DFT results

compound	symmetry	case	theory	result	expt.
3R-WS2	-	+4.5% biaxial strain in the (0001) plane	PET-OMat-S+D3(BJ) (machine-learned potential)	volume per atom 19 Å³/atom	unstrained WS2 (R3m): volume 17.74 Å³/atom (diffraction)
monoclinic BaIn2TeSe3	C2	-3% biaxial strain in the (100) plane, other dimensions held	HISS+SOC	theoretical lowest direct band-gap energy E_dir 2.736 eV	-